DFT results

crystal  symmetry  system  theory  remark  atomic volume [Å^3/atom]  expt.
PCl3  P63  -  DFT-LDA  -  25.3  -
ScZrNi$_2$  Fm$\bar{3}$m  -  r²SCAN  -  16.0  -
Ba$_2$ScBiO$_6$  R$\bar{3}$  -1% biaxial strain in the (0001) plane  SevenNet-0 (machine-learned potential)  doubtful  15.1  -
Ga$_3$AlBAs$_5$  Imm2  -  DFT-LDA  -  20.2  -
WCu  P63/mmc  -  PET-MAD-S 1.6 (machine-learned potential)  -  14.9  -
GaAl$_2$PAs$_2$  Imm2  -  TM  -  21.7  -
Nb2Ta2GeSi  P4mm  -  r²SCAN  -  16.9  -
Ba2RhNbO6  Fm-3m  -  PBE0-1/3  -  13.0  -
TlInCd$_2$F$_4$Cl$_2$  I4mm  at 4 GPa  PET-OMat-S (machine-learned potential)  -  20.4  -
CaAu2AgZn2  P-3m1  -  HSE  -  19.6  -
Ta$_4$InGeN$_2$  P$\bar{6}$m2  -  r²SCAN  -  14.6  -
LuAlNb$_2$O$_8$  Cm  -  r²SCAN  -  13.3  -
LaSi3Ge2  Imm2  -  PET-OMAD-S (machine-learned potential)  -  18.7  -
KVOBr$_3$Cl  P1  -0.75% biaxial strain in the (001) plane  GGA-PBEsol  -  25.2  -
cubic BAs  F-43m  +1% biaxial strain in the (110) plane  GGA-PBEsol  -  13.9  unstrained BAs (F-43m): volume = 13.63 Å³/atom (diffraction)
HfRuI$_6$  P$\bar{3}$1m  -  DFT-LDA  -  33.1  -
Sc$_4$AsSbBi$_2$  P2/m  -  GGA-PBEsol  -  24.1  -
Cu$_2$ZrP$_2$  P$\bar{3}$m1  -  HSE12  -  15.5  -
Pd3Sn  I4/mmm  -  CHGNet 0.3.0 (machine-learned potential)  doubtful: it relaxed to a cell whose proportions differ from the given one's by over 8%  16.4  Pd3Sn (Pm-3m): volume = 15.71 Å³/atom (diffraction)
TaWSe$_2$Te$_2$  P3m1  -  rVV10  -  24.7  -
In$_3$GaS$_3$Se$_3$  R3  -  SOGGA  -  22.4  -
YPdAs  Pnma  -  r²SCAN  -  19.2  -
SeO$_2$  Pmc2$_1$  -  HSE06+D3  -  14.8  SeO2 (P42/mbc): volume = 14.58 Å³/atom (139 K, diffraction)
SrMg$_2$Ti$_2$O$_7$  Imm2  -  GGA-PBEsol  -  11.0  -
Mg$_2$NiN$_2$  C2/m  -  GGA-PBEsol  -  11.7  -
LiO  P42/mnm  -1% biaxial strain in the (001) plane  HSE  -  9.6  unstrained LiO (P63/mmc): volume = 8.37 Å³/atom (diffraction)
RbCdP  P63/mmc  -  GGA-PBEsol  -  29.2  -
anduoite (RuAs$_2$)  -  +1% uniaxial strain along [001]  DFT-LDA  -  16.4  unstrained RuAs2 (Pnnm): volume = 16.61 Å³/atom (diffraction)
Ca$_2$Ni$_2$Ga  C2/m  -  r2SCAN-L  -  19.3  -
In$_2$CO  P$\bar{4}$m2  -  r²SCAN  -  16.3  -
Zr$_2$Co$_2$Sn  Cmmm  -  MACE-MPA-0 (machine-learned potential)  -  17.8  -
Ba2HfZrN4  I-4  -  OFR2  -  18.8  -